Computed values

When N replacing P in SrCaMgPAs [Cmc2_1] (substitution level 1/6) is calculated with M08-HX, the calculated widest DOS gap near the Fermi level E_F is 3.677 eV and the calculated highest occupied to lowest unoccupied eigenvalue gap is 3.677 eV.
When NbV2Ru6Zn3 [Immm] is calculated with r2SCAN meta-GGA, the bulk modulus B is 244 GPa.
We ran DFT (PBEsol) on Pd replacing Ru in Mo2RuAl5 [P4/mmm] (substitution level 1/4) and found that its density of electronic states g(E) within roughly 0.4 eV on either side of the Fermi level is 0.636 states/eV per atom.
When Ta replacing Ti in TiPtS4 [P-3m1] (substitution level 1/4) is calculated with PET-OMat-S (machine-learned potential) (remark: doubtful: it includes the strain energy of another functional's geometry), the substitution energy is 0.61 eV.
We ran r2SCAN+SOC on W replacing Sn in Cu3Sn [P6_3/mmc] (doped with 16.7% tungsten) and found that its density of electronic states g(E) within roughly 0.4 eV on either side of the Fermi level is 0.340 states/eV per atom.
When a (11-20)-oriented Ti4C2AsP surface [P-6m2] (6.3 Å thick layer) is calculated with DFT (PBEsol), the calculated energy gap is 0.00 eV.
We ran DFT (PBEsol) on Hf3TiC2S2 [P3m1] and found that its density of electronic states g(E) within roughly 0.4 eV on either side of the Fermi level is 0.229 states/eV per atom.
When a (11-20)-oriented thallium bromide surface [P6_3/mmc] (11.2 Å thick layer) is calculated with sX-LDA, the CBM depth below vacuum is 3.08 eV.
We ran HSE06 hybrid DFT on a neutral vacant N site (next to 6 Sc) in YSc4InN6 [P-3m1] (36-site supercell, all Δμ = 0 relative to the elemental phases) (remark: doubtful: it includes the strain energy of another functional's geometry) and found that its formation energy is 3.70 eV.
We ran DFT (PBEsol) on neutral Ta on the Al site in AlTiTaO6 [P4_2nm] (periodic cell with 36 atoms) (remark: doubtful: the cell isn't fully relaxed) and found that its total spin magnetic moment of the cell is 1.897 Bohr magnetons and its max. atomic spin moment m_s is 0.365 Bohr magnetons.
We ran PET-OMat-S (machine-learned potential) on RbCrSe2 [R-3m] and found that its Voigt–Reuss–Hill shear modulus is 26.07 GPa, its aggregate Young's modulus Y (VRH) is 65.23 GPa, its elastic constant C11 is 85.88 GPa, its elastic constant C12 is 25.60 GPa, its elastic constant C13 is 23.26 GPa and its elastic constant C33 is 77.68 GPa.
When a (010)-oriented YMoN3 surface [Pmc2_1] (11.8 Å thick layer) is calculated with r2SCAN meta-GGA, the surface energy γ is 1.01 J m-2.
Experimentally, MgB2 (P6/mmm) has a = 3.086, c = 3.521 Å (hexagonal, P6/mmm, powder, 300 K, diffraction). When AlB2-type magnesium diboride [P6/mmm] is calculated with r2SCAN meta-GGA, the a is 3.071 Å and the length of lattice vector c is 3.504 Å.
We ran DFT (PBEsol) on a (0001)-oriented MgPd6Ga8 surface [R-3] (10.3 Å thick layer) (remark: doubtful) and found that its density of electronic states g(E) within roughly 0.2 eV on either side of the Fermi level is 0.310 states/eV per atom.
We ran r2SCAN meta-GGA on Ge substituting for Sn in Cu10Sn3 [P63/m] (1 in 6) and found that its substitution energy is 0.19 eV.
When Cu5Al2 [R-3m] is calculated with EAM (force field) (remark: without LO-TO splitting), the highest Γ-point phonon frequency is 297 cm-1.